Simulation summary

Within DFT-PBEsol, the zirconium oxide Zr3O [No. 182] is found to have an average volume per atom of 17.4 Å³/atom. Experiment gives Zr3O (R-3c) a volume of 17.83 Å³/atom (diffraction). Within DFT-PBEsol, intermetallic Ta4PtNi [No. 124] is found to have an average volume per atom of 16.3 Å³/atom. intermetallic LaRuIrGa2 [No. 119] was studied in DFT-PBEsol, where its average volume per atom equals 18.4 Å³/atom. Within DFT-PBEsol, the rubidium manganese sulfide RbMn5S8 [No. 12] is found to have an average volume per atom of 16.2 Å³/atom. Within SevenNet-l3i5 (machine-learned potential), intermetallic Cr5Fe3 [No. 65] is found to have an average volume per atom of 11.7 Å³/atom. OS3Si2 [No. 5] was studied in DFT-r2SCAN, where its average volume per atom equals 20.6 Å³/atom. Within DFT-r2SCAN, intermetallic Zr5RhZn4 [No. 123] is found to have an average volume per atom of 18.2 Å³/atom. Within DFT-r2SCAN, ordered Sr3As0.5P0.5Sb [No. 25] is found to have an average volume per atom of 35.1 Å³/atom. Within DFT-r2SCAN, PtF4 [I41md] (remark: doubtful: two programs disagree under PBEsol) is found to have an average volume per atom of 12.9 Å³/atom. In experiments on PtF4 (Fdd2), the volume is 12.71 Å³/atom (293 K, diffraction). Within DFT-r2SCAN, MgRh3In2 [P4/mmm] is found to have an average volume per atom of 15.9 Å³/atom. Within r²SCAN+rVV10, NbSnS2Se2 [C2/m] is found to have an average volume per atom of 22.5 Å³/atom. Within PET-OMAD-S (machine-learned potential), TaRuGe [P-6m2] is found to have an average volume per atom of 15.0 Å³/atom. Within DFT-HSE06, intermetallic Fe2Pd4Ni5 [No. 12] (remark: doubtful: the cells may be in different spin or electronic states, so their differences needn't come from the stated change) is found to have an average volume per atom of 13.1 Å³/atom. MgBe2S3 [Cc] was studied in DFT-PBEsol, where its average volume per atom equals 16.6 Å³/atom. the lead cadmium sulfide PbCd3S4 [No. 8] was studied in DFT-PBEsol, where its average volume per atom equals 25.2 Å³/atom. the dysprosium gold aluminum silicide Dy2AuAl6Si4 [No. 166] was studied in DFT-PBEsol (remark: not the ground state), where its average volume per atom equals 19.3 Å³/atom. Experiment gives it a volume of 19.61 Å³/atom (293 K, diffraction). Within DFT-PBEsol, Nb2MoGe2 [P4/mbm] is found to have an average volume per atom of 15.9 Å³/atom. Within DFT-r2SCAN, intermetallic Ru2Al3 [No. 69] is found to have an average volume per atom of 13.5 Å³/atom. Within DFT-PBEsol, AgAsO4Zn [No. 82] is found to have an average volume per atom of 14.5 Å³/atom. Within DFT-HSE06, ordered In0.625Ga0.375P0.5As0.5 [No. 8] is found to have an average volume per atom of 25.0 Å³/atom. CdHg4SeTe4 [Imm2] was studied in Stillinger-Weber (force field), where its average volume per atom equals 32.6 Å³/atom. Within PET-OMat-S+D3(BJ) (machine-learned potential), Cs2NaLiTeSe [I212121] is found to have an average volume per atom of 33.7 Å³/atom. Si2N2O [Cmc21] was studied in DFT-HSE06, where its average volume per atom equals 11.9 Å³/atom. In experiments on it, the volume is 11.76 Å³/atom (diffraction). Within DFT-PBEsol, the zirconium copper silicide ZrCu2Si2 [No. 69] (remark: doubtful: it relaxed to a cell whose proportions differ from the given one's by over 8%) is found to have an average volume per atom of 14.1 Å³/atom. Within CHGNet 0.3.0+D3(BJ) (machine-learned potential), silicon monophosphide [No. 160] (remark: doubtful: it relaxed to a cell whose proportions differ from the given one's by over 8%) is found to have an average volume per atom of 19.8 Å³/atom. Experimentally, SiP (Cmc21) has a volume of 20.64 Å³/atom (293 K, diffraction). Within DFT-PBEsol, CsIBr2 [R-3m] is found to have an average volume per atom of 38.4 Å³/atom. Within DFT-PBEsol, ordered Cd0.8Hg0.2S0.8Se0.2 [No. 44] is found to have an average volume per atom of 25.5 Å³/atom. Within DFT-PBEsol, the hafnium titanium nitride Hf2TiN3 [No. 11] is found to have an average volume per atom of 10.8 Å³/atom. Within BEEF-vdW, the chromium tungsten boride Cr3WB4 [No. 7] is found to have an average volume per atom of 9.0 Å³/atom. CGeSi4Sn2 [No. 6] was studied in rSCAN, where its average volume per atom equals 21.0 Å³/atom. intermetallic ZrTi2V6Mn3 [No. 71] was studied in DFT-HSE06, where its average volume per atom equals 13.5 Å³/atom. Within PET-OMat-S (machine-learned potential), intermetallic Mg4La3Ag4 [No. 71] is found to have an average volume per atom of 25.3 Å³/atom.